Computed values

We ran r²SCAN on Al₄ZrTiO₁₀ (space group Amm2) and found that its D_calc is 3.969 g/cc, its mean NN distance is 1.865 Å, its cell length a is 9.995 Å, its length of lattice vector b is 3.607 Å, its c-axis lattice parameter is 9.447 Å and its mean Ti–neighbor distance (6 nearest neighbors) is 1.980 Å. When a neutral Ag-on-Y antisite in MgYAg (space group P31m) (27-atom cell, from the pure elements) is calculated with vdW-DF-C09 (remark: doubtful: it includes the strain energy of another functional's geometry), the formation energy E_f is 1.43 eV. We ran rev-vdW-DF2 on MnBi2P2I2 (space group R-3m) and found that its cell length a is 4.048 Å, its c-axis lattice parameter is 40.94 Å, its D_calc is 6.762 g/cc, its mean NN distance is 2.887 Å and its average interlayer spacing is 13.65 Å. When a neutral Tc vacancy in Tc2Al (space group I4/mmm) (27-atom cell, Al-rich) is calculated with PET-OMAD-S (machine-learned potential), the formation energy E_f is 2.48 eV. We ran PBEsol on a neutral single vacancy in silicon (32-atom host supercell) (remark: doubtful: the moment doesn't fit the electron count, so bands are partly filled on this k-mesh) and found that its total magnetization of the cell is 0.667 μB and its largest single-site spin moment (m_max) is 0.041 μB. We ran PBEsol+D3(BJ) on a neutral sulfur-site vacancy (3-fold site) in antimony trisulfide (space group R3̄m) (biaxially strained by -0.5% in the (0001) plane, cell of 35 atoms) and found that its calculated largest gap near EF is 0.372 eV and its calculated electronic gap between occupied and empty levels is 0.372 eV. In experiments on undoped Sb2S3 (Pnma), the band gap is 1.7 eV (0 K). We ran r2SCAN+D3(BJ) on neutral antisite niobium on the tungsten sublattice (next to 3 S and 3 Se) in NbWS₃Se (space group P1) (24-atom host supercell) and found that its density of states within about 0.4 eV of the Fermi energy is 0.459 states/eV per atom. We ran MACE-MPA-0 (machine-learned potential) on arsenic substituting for selenium in Cd₂Hg₂SeTe₃ (space group P3m1) (site fraction 1/4) and found that its substitution energy E_sub is 0.77 eV. When an isolated sheet of boron nitride (space group Fmm2) (5L) is calculated with LDA (remark: doubtful), the electron effective mass m* is 0.53 m_0. We ran PBE on the (100) surface of GeSiO4 (space group Cmmm) (9.2 Å film) and found that its surface energy σ is 1.08 J/m². When SnSSe (space group P3m1) is calculated with PBE+D3(BJ), the cell length a is 3.753 Å, the c-axis lattice parameter is 11.85 Å, the D_calc is 5.282 g/cc, the mean NN distance is 2.642 Å and the average interlayer spacing is 5.922 Å. When the (010) surface plane of CoNiSi₂ (space group Pmn2₁) (d_slab = 10.4 Å) is calculated with PBEsol (remark: doubtful: it includes the strain energy of another functional's geometry), the surface energy σ is 2.91 J/m². We ran GW (G0W0 from PBE) on HfZrGeSiO₈ (space group Pm) and found that its calculated band-gap energy is 4.37 eV. We ran PBEsol on the (100) surface plane of YMnAl (space group P4/nmm) (d_slab = 6.3 Å) and found that its surface energy σ is 1.46 J/m². When a neutral oxygen-site vacancy (site 2 of 4) in zirconium silicate (space group Imm2) (36-atom host supercell) is calculated with r2SCANh, the calculated largest gap near EF is 5.449 eV and the calculated electronic gap between occupied and empty levels is 5.449 eV. In experiments on undoped ZrSiO4 (amorphous), the band gap is 6.0 eV. We ran LDA on the (001) surface plane of TiNbN₂ (space group I4₁/amd) (d_slab = 8.6 Å) and found that its density of states within about 0.2 eV of the Fermi energy is 0.499 states/eV per atom. When silicon substituting for hafnium (site 2 of 2) in Hf₃ZrO₈ (space group I4̄2m) (with 16.7% silicon) is calculated with HSE06@PBE, the calculated largest gap near EF is 6.142 eV and the calculated electronic gap between occupied and empty levels is 6.142 eV. When LiAg₂Al (space group Fm3̄m) is calculated with LDA (remark: doubtful), the density of states within about 0.4 eV of the Fermi energy is 0.291 states/eV per atom. We ran PBE0@PBE on SnSiO₄ (space group C222₁) and found that its calculated largest gap near EF is 5.610 eV and its calculated electronic gap between occupied and empty levels is 5.610 eV. When the (001) surface plane of palladium (d_slab = 5.8 Å) is calculated with PW91 (remark: doubtful: it includes the strain energy of another functional's geometry), the surface energy σ is 1.49 J/m². Experiment gives Pd (fcc, Fm-3m) a mean surface energy of 2.1 J/m². When BaMg14Ga (space group Amm2) is calculated with PBEsol, the density of states within about 0.4 eV of the Fermi energy is 0.453 states/eV per atom. When HfZrS₃Se (space group Cm) is calculated with PET-OMat-S+D3(BJ) (machine-learned potential), the volume is 22.4 A^3/atom. We ran PBE on an isolated sheet of C₂AsPTe (remark: doubtful: it includes the strain energy of another functional's geometry) and found that its ΔHf is 0.79 eV per atom. We ran PBE+D3 on an isolated sheet of tetragonal LaOBiS₂ (number of layers: 1) and found that its calculated minimum direct band gap is 0.918 eV. In the lab, bulk LaOBiS2 (tetragonal layered, CeOBiS2 type, P4/nmm) shows a band gap of 1.0 eV (powder, diffuse reflectance).